Within PET-OMAD-S (machine-learned potential), C3NZr4 [Pm-3m] is found to have an average volume per atom of 12.5 Å^3/atom.

K3MnO4Rb3 [P6_3mc] was studied in PBE+U, where its average volume per atom equals 21.5 Å^3/atom.

Within PBE+U, CaCoO7V2 [P2_1] is found to have an average volume per atom of 13.8 Å^3/atom. Experiment gives CaCoO7V2 (P21/c) a volume of 12.32 Å³/atom (diffraction).

ordered AlAs0.5Sb0.5 [P-4m2] (-2% [100] uniaxial strain) was studied in r2SCAN, where its average volume per atom equals 25.8 Å^3/atom.

Within PBE, MoN2Ru [Cmc2_1] (-2% (001) biaxial strain) is found to have an average volume per atom of 9.8 Å^3/atom.

Within PBEsol, face-centered tetragonal indium is found to have an average volume per atom of 25.6 Å^3/atom. Experimentally, In (I4/mmm) has a volume of 25.49 Å³/atom (diffraction).

Within GFN1-xTB (tight binding), carbon [Fd-3m] (+1% (001) biaxial strain) is found to have an average volume per atom of 5.7 Å^3/atom. Experiment gives unstrained C (Fd-3m) a volume of 5.67 Å³/atom (303 K, diffraction).

Cs2NO6P [Pm] (+1% (100) biaxial strain) was studied in PET-MAD-S 1.6 (machine-learned potential) (remark: doubtful: it relaxed to a cell whose proportions differ from the given one's by over 8%), where its average volume per atom equals 21.8 Å^3/atom.

ordered Sn0.5Si1.5GeC [Cm] (+2% [001] uniaxial strain) was studied in SevenNet-l3i5 (machine-learned potential) (remark: doubtful: it relaxed to a cell whose proportions differ from the given one's by over 8%), where its average volume per atom equals 17.1 Å^3/atom.

Within PBE, BiInIr [F-43m] is found to have an average volume per atom of 23.6 Å^3/atom.

C3TaTiV [I4mm] (-0.8% (001) biaxial strain) was studied in PBEsol, where its average volume per atom equals 9.8 Å^3/atom.

Within SevenNet-0+D3(BJ) (machine-learned potential), theta-aluminium oxide (-3% (001) biaxial strain) is found to have an average volume per atom of 9.1 Å^3/atom. Measurements on unstrained Al2O3 (C2/m) find a volume of 9.37 Å³/atom (diffraction).

Within AM05, Cu2Li3O6Sb [C2/m] is found to have an average volume per atom of 9.9 Å^3/atom.

HLiNb2O6 [R3] was studied in MACE-MPA-0 (machine-learned potential), where its average volume per atom equals 10.3 Å^3/atom.

Within PBE+U, F7FeInNa2 [Imma] is found to have an average volume per atom of 14.6 Å^3/atom.

Within PBEsol, O3SiZr2 [P-6m2] is found to have an average volume per atom of 12.9 Å^3/atom.

Within MACE-MPA-0 (machine-learned potential), PbB2CGe [Ima2] is found to have an average volume per atom of 15.9 Å^3/atom.

GaB7N8 [Imm2] (at 1.5 GPa) was studied in PET-OMAD-S+D3(BJ) (machine-learned potential), where its average volume per atom equals 9.3 Å^3/atom.

NiRu2 [P-62m] was studied in PBE, where its average volume per atom equals 12.9 Å^3/atom.

Within PBE, GeN4Si2Zn [I-4] is found to have an average volume per atom of 11.6 Å^3/atom.

silicon dioxide [P6_422] (+1% [11-20] uniaxial strain) was studied in PBEsol, where its average volume per atom equals 13.9 Å^3/atom. In experiments on unstrained SiO2 (P6222), the volume is 13.23 Å³/atom (diffraction).

ErAuSn [F-43m] was studied in PBE, where its average volume per atom equals 25.9 Å^3/atom. Experiment gives ErAuSn (F-43m) a volume of 24.02 Å³/atom (diffraction).

Within PBE, ordered In0.5Ga0.5P0.5Sb0.5 [P3m1] is found to have an average volume per atom of 28.2 Å^3/atom.

Within MACE-MPA-0 (machine-learned potential), chalcopyrite magnesium silicon nitride is found to have an average volume per atom of 10.8 Å^3/atom.